CaNiO3 (space group P63mc); DFT-PBEsol; mean electron effective mass: 2.07 electron masses
C2Cl4N3P (space group Cmcm), at 2 GPa; r2SCAN+rVV10; mean electron effective mass: 2.94 electron masses
Fr2SnH6 (space group P-3m1); SCAN; mean electron effective mass: 0.33 electron masses
ScBr2I (space group C2/m), +2.4% biaxial strain in the (001) plane; DFT (LDA) (remark: doubtful); mean electron effective mass: 1.68 electron masses
Zr2SnS2Se4 (space group P3m1); r2SCAN+D3(BJ); mean electron effective mass: 0.48 electron masses
CuBS2 (space group P21); v2-sregTM (remark: doubtful); mean electron effective mass: 0.98 electron masses
CdPb3Se4 (space group I-42m); DFT-HSE06 (remark: doubtful); mean electron effective mass: 0.52 electron masses
F (space group Fmmm), at 4 GPa; HSE06+D3; mean electron effective mass: 1.22 electron masses
Pb6SSe2Te3 (space group C2/m); DFT-PBEsol (remark: doubtful); mean electron effective mass: 0.12 electron masses
LiGaSnSe4 (space group Aem2); DFT-r2SCAN; mean electron effective mass: 0.23 electron masses
TeO3 (space group R-3c), -2.4% uniaxial strain along [0001], other dimensions held; SG4; mean electron effective mass: 0.49 electron masses
Rb3NbSe2Te2 (space group Fmm2); HISS; mean electron effective mass: 0.97 electron masses
ZnO (space group R3m), -3% (10-10) biaxial strain; DFT-r2SCAN; mean electron effective mass: 0.19 electron masses [measured: unstrained ZnO (P63mc): electron mass = 0.3 m_e]
PbBPO5 (space group P3221); mBEEF; mean electron effective mass: 0.87 electron masses
YTaN2O (space group P3221); HLE17; mean electron effective mass: 0.54 electron masses
YAuOS (space group Cmme); DFT-PBEsol; mean electron effective mass: 1.19 electron masses
In3Ga2P4As (space group I-4m2); MVS; mean electron effective mass: 0.16 electron masses
Na3AlF6 (space group I4/mmm), at 20 GPa; DFT (LDA); mean electron effective mass: 0.59 electron masses
MgLa2SiO6 (space group R-3); DFT-PBEsol; mean electron effective mass: 0.95 electron masses
LaTlS2 (space group R-3m), on the lattice of LaTlSe2; DFT (LDA); mean electron effective mass: 0.82 electron masses
LiVOsSn (space group F-43m); DFT-r2SCAN; mean electron effective mass: 0.71 electron masses
MgCd2Te3 (space group Cc), +1% uniaxial strain along [010]; DFT-HSE06; mean electron effective mass: 0.14 electron masses
BeZn2SeTe2 (space group Imm2); DFT-PBEsol; mean electron effective mass: 0.40 electron masses
monoclinic InNbO4, -2% (001) biaxial strain; MGGAC (remark: doubtful); mean electron effective mass: 2.51 electron masses